Simulation summary

MS2 gives Rb₂Na₂STe (space group P4mm) a calculated smallest direct gap of 2.528 eV.
When CdS (P63mc) is measured, the band gap is 2.42 eV. GLLB-SC gives CdS (space group P42/mnm) a calculated smallest direct gap of 2.517 eV.